Relaxed structures from a DFT study of interstitial P in ZrSiO4 (I41/amd)

They can include metastable forms and reference structures, such as a clean host or a free molecule. Learned potentials proposed many of the starting structures, and made any amorphous part.

A periodic cell (O64PSi16Zr16, charge +2, atomic moments summing to 0.7 μB), relaxed in r2SCAN with forces of up to 0.20 eV/Å left:
97
Lattice="6.6226 -6.6226 5.988 6.6226 6.6226 5.988 -6.6226 -6.6226 5.988" pbc="T T T"
O 1.234 -1.692 2.627
O -1.189 -1.742 2.659
Si 0.031 -1.673 3.723
Zr 3.324 1.622 3.761
O 3.257 -2.927 4.119
O 3.275 -0.462 4.15
O -0.024 -2.899 4.806
O 0.001 -0.459 4.802
Si 3.28 -1.708 5.17
Zr 0.036 -4.936 5.304
O 2.102 -5.119 5.653
O -4.535 -4.991 5.7
O 4.54 -4.993 5.673
O -2.09 -4.919 5.68
O 4.596 1.633 5.678
O 2.147 1.513 5.772
O 4.492 -1.783 6.225
O 2.05 -1.712 6.254
Si 3.321 -5.113 6.72
Zr -0.054 -1.669 6.717
Zr 6.624 4.975 6.698
Si -3.295 -4.971 6.772
Zr 6.58 -1.79 6.796
Si 3.412 1.594 6.782
O -0.001 -6.199 7.078
O 6.668 2.815 7.083
O 6.627 -6.217 7.193
O 0.061 -3.758 7.17
O 6.617 -3.808 7.187
O 6.343 0.285 7.62
O 3.377 -6.266 7.842
O -3.28 -6.196 7.82
O 3.249 -3.886 7.78
O -3.325 -3.757 7.838
O 3.673 0.34 7.88
O 3.324 2.777 7.895
Zr 3.165 -1.918 8.072
Zr -3.287 -8.29 8.202
Si 0.018 -5.02 8.197
Zr 3.353 -8.315 8.278
Si 6.636 -5.006 8.281
Si 6.684 1.762 8.261
O 5.187 -1.722 8.508
O -1.212 -1.709 8.641
O 7.781 -1.76 8.704
O 1.217 -1.573 8.66
O 1.236 -8.259 8.805
O -1.239 -8.239 8.78
Si 5.168 -0.153 8.973
O -1.197 -5.002 9.278
O 1.232 -5.04 9.281
O 5.41 -4.978 9.337
O 5.345 1.629 9.298
O 7.846 1.771 9.343
O 7.855 -4.99 9.356
Si -0.012 -1.645 9.721
Zr 9.974 1.624 9.714
Si -0.01 -8.264 9.839
Zr 3.336 -5.012 9.754
Zr 3.18 1.8 9.847
O 3.267 -2.874 10.118
O 3.73 -0.396 10.109
O 3.281 -9.472 10.229
O 3.332 -7.052 10.207
O 9.967 -2.931 10.194
O 10.089 -0.45 10.163
O 6.34 -0.331 10.211
P 7.488 -1.564 10.277
O 0.046 -2.882 10.762
O 6.71 -2.838 10.817
O -0.028 -0.441 10.805
O 0.024 -9.539 10.851
O -0.015 -7.066 10.958
Zr 0.016 -4.942 11.116
Zr 6.645 -4.982 11.249
Si 3.439 -1.673 11.199
Zr -0.032 -11.623 11.265
Si 3.266 -8.239 11.295
Si 9.857 -1.677 11.252
O 2.063 -5.038 11.675
O 4.53 -4.971 11.654
O 2.155 -1.544 12.192
O 4.504 -8.293 12.334
O 4.605 -1.723 12.317
O 11.174 -1.697 12.283
O 2.057 -8.262 12.372
O 8.82 -1.789 12.536
Si 3.308 -4.99 12.724
Zr 6.691 -1.771 12.902
O 6.578 -6.253 13.153
O 6.672 -3.852 13.159
O 3.292 -6.201 13.814
O 3.309 -3.759 13.77
Si 6.618 -5.05 14.233
Zr 3.331 -8.309 14.261
O 7.852 -5.092 15.298
O 5.421 -4.97 15.312

A periodic cell (O64PSi16Zr16, charge +2, atomic moments summing to 0.7 μB), relaxed in r2SCAN with forces of up to 0.20 eV/Å left:
97
Lattice="6.6226 -6.6226 5.988 6.6226 6.6226 5.988 -6.6226 -6.6226 5.988" pbc="T T T"
O -1.229 -1.63 2.679
O 1.209 -1.505 2.659
Si -0.009 -1.51 3.726
Zr 3.243 1.772 3.92
O 3.313 -0.423 4.084
O 3.251 -2.865 4.176
O 0.063 -2.737 4.785
O -0.066 -0.356 4.848
Zr 0.146 -4.705 5.078
Si 3.294 -1.602 5.203
O -1.876 -4.901 5.515
O 4.524 -4.913 5.647
O 2.094 -5.049 5.666
O -4.47 -4.864 5.71
O 2.075 1.635 5.811
O 4.55 1.615 5.787
Si -1.857 -6.469 5.978
O 2.08 -1.582 6.287
O 4.509 -1.621 6.283
Si 3.323 -4.977 6.727
Zr 6.583 4.998 6.72
Zr -0.024 -1.61 6.76
Zr 6.611 -1.622 6.755
Si 3.321 1.641 6.845
O -0.419 -6.227 7.114
O 0.045 -3.748 7.125
O 6.659 0.462 7.144
O 6.677 2.927 7.113
O -3.028 -6.292 7.217
O 6.468 -6.173 7.17
O 6.591 -3.691 7.201
P -4.177 -5.059 7.283
O 3.339 -6.182 7.81
O -3.399 -3.785 7.823
O 3.264 -3.741 7.768
O 3.287 2.916 7.857
O 3.325 0.443 7.964
Zr 3.295 -1.681 8.122
Si -0.128 -4.95 8.205
Si 6.654 1.708 8.164
Zr -3.348 -8.31 8.298
Zr 3.342 -8.245 8.271
Si 6.699 -4.946 8.258
O -1.222 -8.326 8.674
O 1.223 -8.254 8.695
O -1.218 -1.651 8.66
O 1.248 -1.585 8.68
O 5.337 -1.633 8.671
O 7.787 -1.513 8.766
O 1.156 -5.079 9.198
O 7.884 1.711 9.248
O 5.442 1.782 9.219
O -1.294 -4.9 9.323
O 5.383 -4.926 9.29
O 7.736 -4.835 9.542
Zr 3.31 -4.975 9.692
Si 0.004 -1.633 9.73
Zr 9.988 1.669 9.711
Si -0.017 -8.274 9.766
Si 6.522 -1.594 9.776
Zr 3.354 1.79 9.79
O 3.267 -2.814 10.076
O 3.317 -9.437 10.181
O 3.308 -7.028 10.187
O 9.884 -2.77 10.165
O 9.979 -0.369 10.159
O 3.591 -0.285 10.614
O 0.012 -9.489 10.832
O -0.031 -7.049 10.815
O 0.003 -2.863 10.776
O 0.019 -0.422 10.821
O 6.609 -2.776 10.889
O 6.261 -0.34 10.874
Zr -0.025 -4.955 11.196
Si 9.938 -1.572 11.239
Zr -0.02 -11.559 11.267
Si 3.298 -8.239 11.275
Zr 6.58 -4.931 11.273
Si 3.251 -1.761 11.255
O 2.077 -4.931 11.608
O 4.5 -4.88 11.641
O 4.525 -8.267 12.331
O 2.088 -1.771 12.337
O 11.136 -1.652 12.318
O 4.589 -1.629 12.292
O 8.704 -1.531 12.303
O 2.079 -8.256 12.35
Si 3.28 -4.95 12.705
Zr 6.754 -1.8 12.841
O 6.602 -6.193 13.201
O 6.653 -3.773 13.223
O 3.31 -6.164 13.783
O 3.334 -3.724 13.788
Zr 3.289 -8.263 14.243
Si 6.668 -5.006 14.289
O 5.43 -4.952 15.328
O 7.877 -4.984 15.367
